Formula, Symmetry, Theory, Mean atomic volume [A^3/atom], experiment
CaAlCH, "R-3m, rhombohedral", DFT (r2SCAN), 12.7, -
erbium scandium oxide (ErScO3), "P6_3cm, hexagonal", DFT (r2SCAN), 13.1, -
CsKF2, Fm-3m, r2SCAN+rVV10, 19.8, -
Ni2SbTe2, R-3m, r2SCAN+rVV10, 20.6, Ni2SbTe2 (P63/mmc): volume 20.75 Å³/atom (diffraction)
PdSiAs, "P2_13, cubic", DFT (r2SCAN), 17.6, -
HgPo, P63/mmc, r2SCAN+rVV10, 30.2, HgPo (Fm-3m): volume 30.52 Å³/atom (diffraction)
gamma-GeSi2N4, -, hybrid DFT (HSE06), 8.7, -
lithium calcium fluoride (Li2CaF4), "I4/mmm, tetragonal", DFT (r2SCAN), 10.4, -
YNiBN, P4/nmm, DFT (r2SCAN), 11.3, -
cesium lead fluoride (CsPbF3), "Pnma, orthorhombic", DFT (r2SCAN), 22.2, CsPbF3 (Pm-3m): volume 22.12 Å³/atom (diffraction)
neodymium silver titanium oxide (NdAgTi2O6), "Cmcm, orthorhombic", DFT (r2SCAN), 11.5, -
BiMg2O2(PO4), "Pnma, orthorhombic", DFT (r2SCAN), 12.3, volume 12.25 Å³/atom (diffraction)
TaBi2 intermetallic, "C2/m, monoclinic", DFT (r2SCAN), 25.3, -
SrHgO2, R-3m, DFT (r2SCAN), 20.2, SrHgO2 (P3221): volume 20.14 Å³/atom (diffraction)
Nd2Os3B5, C2, DFT (r2SCAN), 14.0, -
FrB3O5, "P4_1, tetragonal", DFT (r2SCAN), 15.7, -